Simulation summary

According to GGA-PBEsol, wurtzite GaN (space group P63mc) (-0.5% uniaxial strain along [0001]) has an atomic volume of 11.3 A^3/atom. In the lab, unstrained GaN (P63mc) shows a volume of 11.52 Å³/atom (diffraction). At the PBE+D3(BJ) level, CaFCl (space group P6$_{3}$/mmc, #194) ((11-20)-plane biaxial strain: +1%) shows an atomic volume of 18.4 A^3/atom. Measurements on unstrained CaFCl (P4/nmm) find a volume of 17.23 Å³/atom (diffraction). At the GGA-PBEsol level, LiBiS$_{2}$ (space group P4/mmm, #123) ((001)-plane biaxial strain: +0.75%) shows an atomic volume of 21.4 A^3/atom. According to PET-OMat-S (machine-learned potential), Cd₃SSeTe (space group No. 8) (Cm order with 57% unlike pairs) has an atomic volume of 30.6 A^3/atom. At the GGA-PBEsol level, Mg$_{3}$SeTe$_{2}$ (space group P3m1, #156) ((0001)-plane biaxial strain: -1%) shows an atomic volume of 30.5 A^3/atom. According to GGA-PBE, SnF$_{2}$ (space group Fm-3m, #225) has an atomic volume of 17.0 A^3/atom. As measured, SnF2 (P212121) has a volume of 18.11 Å³/atom (diffraction). According to PET-OMAD-S (machine-learned potential), ordered Ge$_{0.2}$Si$_{0.8}$C (space group Cm, #8) (+3% uniaxial strain parallel to [010]) has an atomic volume of 10.8 A^3/atom. According to LDA, Ga4AlP2Sb3 (space group R3m) has an atomic volume of 24.6 A^3/atom. At the GGA-PBE level, Ti$_{2}$N$_{2}$O (space group Cmc2$_{1}$, #36) (-1.5% uniaxial strain parallel to [100]) shows an atomic volume of 16.7 A^3/atom. At the PET-OMat-S+D3(BJ) (machine-learned potential) level, ZrSiTe (space group P4/nmm, #129) ((100)-plane biaxial strain: +1%) shows an atomic volume of 20.5 A^3/atom. When unstrained ZrSiTe (P4/nmm) is measured, the volume is 21.66 Å³/atom (295 K, diffraction). At the Tersoff (force field) level, lonsdaleite Ge shows an atomic volume of 22.6 A^3/atom. In the lab, Ge (Fd-3m) shows a volume of 22.64 Å³/atom (298 K, diffraction). At the GGA-PBE level, InGaPSb (space group Pmm2, #25) ((100)-plane biaxial strain: -2.4%) shows an atomic volume of 27.2 A^3/atom. At the LAK level, Ti3Cu (space group Pm-3n) shows an atomic volume of 16.1 A^3/atom. Experiment gives Ti3Cu (P4/mmm) a volume of 15.53 Å³/atom (diffraction). According to GGA-PBEsol, FeMnGe (space group P6$_{3}$/mmc, #194) has an atomic volume of 12.2 A^3/atom. According to MACE-MPA-0 (machine-learned potential), Cs2AgBiBr6 (space group I4/mmm) has an atomic volume of 38.3 A^3/atom. At the PET-OMat-S (machine-learned potential) level, β-pyrochlore RbOs$_{2}$O$_{6}$ ((001)-plane biaxial strain: +3%) shows an atomic volume of 15.5 A^3/atom. As measured, unstrained RbOs2O6 (Fd-3m) has a volume of 14.37 Å³/atom (300 K, diffraction).